Computed values

Ca2Lu2O5 in C2/m by r2SCAN -> density 6.99 g/cm^3, energy relative to competing phases 44 meV per atom, atomisation energy per atom 6.53 eV per atom
Zr-Al compound Zr2Al3 in Fdd2, No. 43 by r2SCAN -> formation enthalpy -0.57 eV per atom; vs experimental value: formation enthalpy -270 kJ/mol (Knudsen effusion)
potassium sodium gold oxide KNaAu2O4 in P-1, No. 2 by r2SCAN+rVV10 -> average volume per atom 14.4 Å^3/atom
indium zinc sulfide in Cmc21, No. 36 by PBE -> magnetization M 0.00 μB/atom
NiAs-type CoSb in P63/mmc by r2SCAN -> average volume per atom 16.5 Å^3/atom; vs experimental value: volume 17.03 Å³/atom (diffraction)
cobalt molybdenum nitride Co5Mo7N12 in R-3, No. 148 by r2SCAN (remark: the magnetic order is undecided) -> highest magnetic moment on any atom 2.28 μB, μ_0M_s 0.15 T, modulus of the electron spin polarization P(E_F) 30 %, min(E_non-FM) − E_FM -19.1 meV per magnetic atom
nickel cobalt chloride NiCoCl4 in Imma, No. 74 by r2SCAN+U -> average volume per atom 20.9 Å^3/atom
FeMgCsSe2S in Cmcm, No. 63 by r2SCAN+rVV10 -> density 4.23 g/cm^3, energy relative to competing phases 78 meV per atom, atomisation energy per atom 3.80 eV per atom
Hf-Au-Al compound HfAuAl in P63mc, No. 186 by r2SCAN -> formation enthalpy -0.62 eV per atom
RbAuI2 in Pa-3 by r2SCAN+rVV10 -> shear elastic modulus 3 GPa, modulus of elasticity 7 GPa
Y166 in P6/mmm, No. 191 by r2SCAN -> formation enthalpy -0.19 eV per atom
potassium tritelluride in Imma, No. 74 by r2SCAN+rVV10 -> magnetization M 0.00 μB/atom